Computed values

* ScZr4Os5 (space group C2/m), (40-1) surface: r²SCAN work function Φ 3.92 eV
* AgGaGeSiAs4 (space group I-4), temperature: 300, grain: 50: Boltzmann equation in r2SCAN isotropic average of the lattice thermal conductivity tensor at 300 K (Boltzmann transport, r2SCAN meta-GGA) 9.37 W/m·K, lowest directional κL at 300 K (r2SCAN, phonon BTE) 8.17 W/m·K, κL anisotropy (max/min) at 300 K from the r²SCAN phonon BTE 1.22, average phonon linewidth-to-frequency ratio at 300 K from the Boltzmann transport equation with r2SCAN 0.84 %, proportion of κL due to wave-like phonon tunnelling at 300 K (Boltzmann equation, r2SCAN) 0.74 %, r2SCAN orientationally averaged lattice thermal conductivity κ_lat for 50 nm grains at 300 K 3 W/m·K
* CdSn2I6 (space group R-3), carriers: holes: HSE06 with spin-orbit coupling where it matters, at 300 K hole density-of-states effective mass (HSE06) 4.64 mₑ
* YRh4Cd (space group F-43m), spin-orbit: if heavy: r²SCAN logarithmic average phonon frequency ω_log in r2SCAN, including any spin-orbit correction 11.9 meV, intrinsic London penetration depth from r²SCAN, with any correction for spin-orbit coupling 59 nm, ξ0 (clean limit) 104 nm, superconducting gap variation across the Fermi surface (r2SCAN, SOC-corrected where applicable) 22 %, electron–phonon coupling constant times mean square phonon energy (r2SCAN, including any spin–orbit correction) 138 meV²
* In4Ge4O13F (space group F-43m): r²SCAN width of the transparency window above the lowest plasmon 3.98 eV, photon-energy span of the hyperbolic band 0.00 eV, CIELAB chroma 11, CIE L* 33, color coordinate a* -4, CIE b* -10
* K2NaTeSe2Cl (space group Amm2): r2SCAN+rVV10 ΔHf -1.26 eV atom⁻¹
* Tl5VO5 (space group P1), nonmagnetic calculation: r2SCAN+rVV10 density ρ 8.71 g cm⁻³, E_coh 4.21 eV atom⁻¹
* W3MoRe2C6(11-21) (space group P-6): r²SCAN surface energy per unit area 3.70 J/m^2
* In2Al3Sb5 (space group Cmc21): r2SCAN+rVV10 density ρ 4.90 g cm⁻³, decomposition energy ΔEd (compound minus competing phases) 8 meV/atom, E_coh 3.27 eV atom⁻¹
* CsHgAlTe3 (space group C2/c), temperature: 300: Boltzmann equation in PET-MAD, on a structure that the potential relaxed and DFT didn't average lattice thermal conductivity at 300 K from the Boltzmann transport equation with a machine-learned potential 0.30 W/m·K, lattice thermal conductivity (LTC) along the highest-LTC direction, MLFF-based BTE, 300 K 0.43 W/m·K, lowest directional lattice thermal conductivity at 300 K from the Boltzmann transport equation with a machine-learning interatomic potential 0.23 W/m·K, ratio of largest to smallest principal lattice thermal conductivity at 300 K from the phonon Boltzmann equation with a machine-learnt potential 1.90, κL,avg (300 K, isotopically pure, BTE, MLIP) 0.30 W/m·K, average phonon linewidth-to-frequency ratio at 300 K from the Boltzmann transport equation with a machine-learned interatomic potential 3.90 %
* ScBO3 (space group P21/c): r²SCAN magnetic moment 0.00 μB per atom
* Lu2CdO4(1 0 0) (space group Fd-3m): r²SCAN IP 4.92 eV
* AlSi4C4N (space group P3m1): HSE06 theoretical direct gap Eg^dir 3.83 eV
* SrIn (space group Fdd2): r²SCAN G 20 GPa, Young's modulus of elasticity 49 GPa
* ZrNb3Ge2 (space group I4mm): PBEsol theoretical electronic band gap 0.00 eV
* WO3 (space group Fd-3m), (111) surface: r2SCAN+U (remark: perhaps lowered by a distortion) surface energy per unit area 0.65 J/m^2
* Sr2Pt2Au (space group Immm): r²SCAN atomic volume 23.8 A^3/atom
* KAg2SbS4 (space group I-42m): HSE06 theoretical direct gap Eg^dir 2.27 eV
* Ba2Ir2Ge (space group Immm): r²SCAN magnetic moment 0.00 μB per atom
* Zn3GeAs2Se2 (space group P-4m2): HSE06 theoretical direct gap Eg^dir 0.99 eV, theoretical Eg (with SOC) 0.88 eV
* Ti3Sn2O10 (space group Pbcn): r²SCAN density ρ 5.30 g cm⁻³, E_coh 5.99 eV atom⁻¹
* FeGa3As4 (space group P-4m2): HSE06 theoretical direct gap Eg^dir 1.51 eV
* Li2CuAs (space group F-43m): HSE06 theoretical direct gap Eg^dir 1.45 eV
* MnMoO4 (space group I41/a): r2SCAN+U magnetic moment 0.00 μB per atom
* Tl4BaSe7 (space group P4/mbm): r2SCAN+rVV10 ΔHf -0.65 eV atom⁻¹
* Tl2SrTiS4 (space group P21212): r2SCAN+rVV10 G 9 GPa, Young's modulus of elasticity 26 GPa
* Zr8Re (space group C2/m): r²SCAN atomic volume 22.2 A^3/atom
* TlInSe2 (space group R3m), start: r²SCAN, carriers: electrons: G0W0 from r2SCAN G₀W₀ conduction-band effective mass in the light-mass direction 0.20 mₑ, G₀W₀ conduction-band effective mass in the heavy-mass direction 0.33 mₑ, assured G0W0 electron DOS effective mass 0.56 mₑ, G0W0 Fermi surface complexity factor for electrons 4.8, assured n-type complexity factor calculated with G0W0 3.2
* Ti3B4C (space group R-3m): r²SCAN bulk modulus B 257 GPa
* spinel ZnGa2O4, temperature: 300: Boltzmann equation in PET-MAD, on a structure that the potential relaxed and DFT didn't relative coherence contribution to the lattice thermal conductivity at 300 K (BTE, machine-learned potential) 3.73 %, fractional four-phonon scattering rate Γ4/Γ_tot of heat-carrying phonons at 300 K from the Boltzmann transport equation (BTE) using an ML interatomic potential 5.1 %, cutoff MFP giving half of the total lattice thermal conductivity at 300 K by the BTE with a machine-learned force field 108.8 nm, MLIP lattice thermal conductivity in the a direction at 300 K from the phonon BTE 20.84 W/m·K, b-axis lattice thermal conductivity at 300 K (machine-learned interatomic potential, phonon BTE) 20.84 W/m·K, lattice thermal conductivity κL in the c direction at 300 K from the phonon BTE with a machine learning interatomic potential 20.84 W/m·K [measured: thermal conductivity 22.9 W/(m K) (single crystal, 295 K, 2-omega method), thermal conductivity 22.13 W/(m K) (spinel, single crystal, 298 K)]
* Mn3Te (space group P-1): r²SCAN ΔHf 0.01 eV atom⁻¹
* Sr3Sc4O8 (space group R-3m): r²SCAN reflectance difference between polarizations at 633 nm 0 points, imaginary part of the interband dielectric function averaged over 800–2500 nm 3.2, average C_abs/V of a small sphere in water (λ = 700–1350 nm) 44.8 μm² per μm³, average C_abs/V of a small sphere in water (λ = 400–700 nm) 5.0 μm² per μm³